r2SCAN+rVV10 run on disilicon dinitride oxide (Imm2) finished: volume per atom = 12 Å³/atom [observed: Si2ON2 (Cmc21): volume 11.70 Å³/atom (diffraction)]
DFT (r2SCAN) run on Mn1 Na2 O6 Te1 (P21/c) finished: magnetic moment per atom = 0.3 μ_B/atom
DFT (r2SCAN) run on cobalt trifluoride (C2/c) finished: maximum atomic magnetic moment μ_max = 3.01 μ_B, spontaneous magnetization = 0.00 T, lowest energy among non-FM spin configurations, referenced to FM = -155 meV per magnetic atom [observed: CoF3 (R-3c): ordered moment 4.4 μB (for Co, 4.2 K)]
DFT-PBE run on Fe2 Na1 O4 Rb1 (P21) finished: maximum atomic magnetic moment μ_max = 3.22 μ_B, spontaneous magnetization = 0.00 T, lowest energy among non-FM spin configurations, referenced to FM = -644 meV per magnetic atom
DFT (r2SCAN) run on Lu2Cu2In (P4/mbm) finished: magnitude of ΔV per incorporated H atom = 1.3 Å3
DD-RSH-CAM with spin-orbit coupling run on Be1 F4 Li1 Rb1 (Pna21) finished: computed minimum direct energy gap less the fundamental gap with the dielectric-dependent range-separated hybrid DD-RSH-CAM = 0.00 eV
DFT (r2SCAN) run on Se3 Ta2 (P21/m) finished: volume per atom = 20 Å³/atom
DFT (r2SCAN) run on As1 Fe4 (R-3m) finished: maximum atomic magnetic moment μ_max = 2.77 μ_B, spontaneous magnetization = 2.01 T, modulus of the electron spin polarization P(E_F) = 28 %, lowest energy among non-FM spin configurations, referenced to FM = 93 meV per magnetic atom
r2SCAN+rVV10 run on F5 O1 Sn2 (C2/m) finished: computed band gap = 2.5 eV
r2SCAN+U run on K3CoO3Br (P63/m) (remark: the magnetic order is undecided) finished: maximum atomic magnetic moment μ_max = 0.99 μ_B, spontaneous magnetization = 0.07 T, lowest energy among non-FM spin configurations, referenced to FM = 0.0 meV per magnetic atom
DFT-PBEsol run on Ca1 Ga1 Ge1 (P63/mmc) finished: calculated density = 4.70 g/cm3, total DOS at the Fermi energy = 0.23 per eV per atom
hybrid DFT (HSE06) run on Al1 Na1 S2 (I-42d) finished: ΔH_f = -1.4 eV per atom
HSEsol run on Mg1 Rb1 Sb1 (P63/mmc) finished: magnetic moment per atom = 0.0 μ_B/atom
hybrid DFT (HSE06) run on Be3 F9 Mg1 Na1 (R3) finished: computed minimum direct band gap = 9.60 eV
DFT-PBE run on molybdenum disilicide (P6222) finished: calculated density = 6.21 g/cm3, signed distance to the hull of all other phases (positive above) = 22 meV per atom, E_coh = 5.61 eV per atom, total DOS at the Fermi energy = 0.017 per eV per atom [observed: MoSi2 (tetragonal, I4/mmm): density 6.2 g/cm³ (293 K)]
DFT (r2SCAN) run on Ga4 S5 Se1 (P1) finished: high-frequency dielectric constant ε_∞ (r2SCAN) = 5.96